Simulation summary

Within PET-OMat-S (machine-learned potential), trigonal Te (P3221) (-0.8% uniaxial strain along [11-20]) (remark: doubtful: it relaxed to a cell whose proportions differ from the given one's by over 8%) is found to have a strain energy of 0.074 meV per atom and a uniaxial stress σ (positive in tension) of -0.097 GPa. In2Ga2PSbAs2 (C2) was studied in PBE+D3, where its cell volume per atom equals 26.8 Å³/atom. LaY$_3$O$_6$ (R32) (ordered R3 structure with 38% unlike-atom pairs) was studied in PBEsol, where its cell volume per atom equals 14.9 Å³/atom. Within PBEsol, HfWC (P3m1) is found to have a cell volume per atom of 13.8 Å³/atom. Within MACE-MPA-0 (machine-learned potential), InGa$_4$ScN$_6$ (P3m1) (remark: without LO-TO splitting) is found to have a top zone-centre optical mode of 664 1/cm. Within PET-OMat-S (machine-learned potential), Pt$_3$Pd$_5$Si$_8$ (Cm) is found to have a cell volume per atom of 15.2 Å³/atom. In the lab, unstrained InN (wurtzite, P63mc) shows a band gap of 0.69 eV (298 K). w-InN ((10$\bar{1}$0) biaxial strain, ε = -3%) was studied in PBEsol, where its calculated band gap equals 0.00 eV. Mg$_2$CdHgTe$_4$ (Cm) was studied in HSE06, where its calculated band gap equals 1.81 eV. Within r2SCAN, Mn3GaN (Pm-3m) (no spin) is found to have a D(E) averaged from about 0.4 eV below to about 0.4 eV above E$_F$ of 1.315 states/eV per atom. When Sb2O5 (C2/c) is measured, the volume is 11.37 Å³/atom (diffraction). Sb2O5 (P21/c) was studied in r2SCAN (remark: doubtful), where its cell volume per atom equals 11.4 Å³/atom. Within LDA, CoNi$_2$Cu$_3$ (Cm) is found to have a net magnetization of 0.36 μB per atom. MoAs (I4$_1$md) was studied in MACE-MPA-0 (machine-learned potential), where its G$_H$ equals 86.41 GPa, its E$_{VRH}$ equals 221.7 GPa, its elastic stiffness constant C$_{11}$ equals 310.8 GPa, its elastic stiffness constant C$_{12}$ equals 171.2 GPa, its elastic stiffness constant C$_{13}$ equals 105.0 GPa and its elastic stiffness constant C$_{33}$ equals 206.8 GPa.